{"compound": "ErPO4", "space_group": "I41/amd", "expt.": "a = 6.851, c = 5.997 Å (diffraction)", "method": "r²SCAN+D4", "lattice constant a [Å]": 6.815, "cell parameter along the c axis [Å]": 5.963}